First-principles data

rhombohedral zinc germanate by DFT (PBE) -> average volume per atom 14 Å³/atom; vs experiment: volume = 13.41 Å³/atom (diffraction)
chalcopyrite copper gallium diselenide by HSE06 hybrid DFT -> average volume per atom 22 Å³/atom; vs experiment: volume = 21.76 Å³/atom (293 K, diffraction)
monoclinic rubidium carbonate (Rb2CO3) (P21/c) by DFT (PBE) -> average volume per atom 19 Å³/atom; vs experiment: volume = 17.97 Å³/atom (diffraction)
Tl3CuNb2Se12 (P21/c) by optB86b-vdW -> average volume per atom 26 Å³/atom; vs experiment: volume = 26.09 Å³/atom (175 K, diffraction)
titanium silicon carbide MAX phase by MS2 -> average volume per atom 12 Å³/atom; vs experiment: volume = 11.89 Å³/atom (diffraction)
orthorhombic samarium chromite (SmCrO3) (Pnma) by B3LYP -> average volume per atom 12 Å³/atom; vs experiment: SmCrO3 (Pm-3m): volume = 11.50 Å³/atom (diffraction)
orthorhombic ThBa3Se7 (Imm2) by optB88-vdW -> average volume per atom 32 Å³/atom
cubic Laves phase Ir2Y by SCAN -> average volume per atom 17 Å³/atom; vs experiment: volume = 17.58 Å³/atom (diffraction)
CsCl-type cesium auride by PBE0 -> average volume per atom 42 Å³/atom; vs experiment: volume = 38.60 Å³/atom (293 K, diffraction)
Fe2P (P-62m) by vdW-DF2 -> average volume per atom 12 Å³/atom; vs experiment: volume = 11.42 Å³/atom (85 K, diffraction)
α-strontium metatantalate by r²SCAN+D3 -> average volume per atom 13 Å³/atom; vs experiment: volume = 13.12 Å³/atom (diffraction)
rock-salt tin telluride (Fm-3m) by r2SCAN meta-GGA -> average volume per atom 32 Å³/atom; vs experiment: volume = 31.11 Å³/atom (diffraction)
cubic silver tungstate by HSE06 hybrid DFT -> average volume per atom 15 Å³/atom
rock-salt lithium bromide (Fm-3m) by vdW-DF-cx -> average volume per atom 20 Å³/atom; vs experiment: volume = 20.81 Å³/atom (diffraction)
RbH2PO4 (I-42d) by revTPSS -> average volume per atom 14 Å³/atom; vs experiment: RbH2PO4 (Fdd2): volume = 13.04 Å³/atom (diffraction)
rock-salt zirconium nitride (Fm-3m) by r2SCAN meta-GGA -> average volume per atom 12 Å³/atom; vs experiment: volume = 11.99 Å³/atom (diffraction)
monoclinic potassium hexafluoroyttrate by BEEF-vdW -> average volume per atom 20 Å³/atom
A15 Nb3Pb (Pm-3n) by revPBE+D3 -> average volume per atom 18 Å³/atom; vs experiment: volume = 18.96 Å³/atom (diffraction)
Na3Si17 (Fd-3m) by optB88-vdW -> average volume per atom 20 Å³/atom
orthorhombic strontium hafnate (SrHfO3) (Pnma) by vdW-DF-cx -> average volume per atom 14 Å³/atom
NdB4 (P4/mbm) by vdW-DF-cx -> average volume per atom 11 Å³/atom; vs experiment: volume = 10.56 Å³/atom (diffraction)
EuGa2Se4 (Fddd) by HSEsol -> average volume per atom 26 Å³/atom; vs experiment: volume = 26.18 Å³/atom (diffraction)
orthorhombic In2La2BaS7 (Pbam) by AM05 -> average volume per atom 24 Å³/atom
Cs4Ge(P2Se6)2 (Pca21) by HSEsol -> average volume per atom 33 Å³/atom; vs experiment: volume = 32.01 Å³/atom (293 K, diffraction)